Calculations on Ga1 Ni2 Ru1 (space group Fm-3m, no. 225) (at 8 gigapascals) with PBE yield a V/N of 12 A^3/atom.
With SevenNet-l3i5 (machine-learned potential), we obtain for Co1 Cu3 Mn1 Pd3 (space group Pmm2, no. 25) a V/N of 14 A^3/atom.
With r²SCAN, we obtain for Ag3 Mo1 (space group Fm-3m, no. 225) (remark: not the ground state; doubtful: the cell isn't fully relaxed) a V/N of 18 A^3/atom.
Calculations on Cd4SeTe3 (space group Pmm2) with LDA yield a V/N of 32 A^3/atom.
Calculations on Bi1 La2 Mg1 O6 (space group R-3, no. 148) (at 8 gigapascals) with revPBE+D3(BJ) yield a V/N of 14 A^3/atom.
With MACE-MPA-0 (machine-learned potential), we obtain for HgTe (space group F-43m) (-0.8% uniaxial strain along [110]) a V/N of 37 A^3/atom. Experiment gives unstrained HgTe (F-43m) a volume of 33.85 Å³/atom (diffraction).
Calculations on K1 Li1 Nb1 O6 Ta1 (space group R3, no. 146) with SevenNet-l3i5+D3(BJ) (machine-learned potential) yield a V/N of 13 A^3/atom.
With PET-OMat-S (machine-learned potential), we obtain for Ge2STe (space group Pm) (-0.8% biaxial strain in the (100) plane) a V/N of 26 A^3/atom.
Calculations on O10 Ta3 V1 (space group Pm, no. 6) (uniaxial [100] strain of +1%) with r²SCAN yield a V/N of 13 A^3/atom.
With MACE-MPA-0 (machine-learned potential), we obtain for In1 O4 Rb1 Si1 (space group P6<sub>3</sub>, no. 173) a V/N of 18 A^3/atom.
With PET-OMat-S (machine-learned potential), we obtain for In1 Ni3 (space group Pmmm, no. 47) a V/N of 13 A^3/atom.
With PBEsol, we obtain for 51R-SiC a V/N of 10 A^3/atom. In experiments on it, the volume is 10.34 Å³/atom (51-layer polytype, diffraction).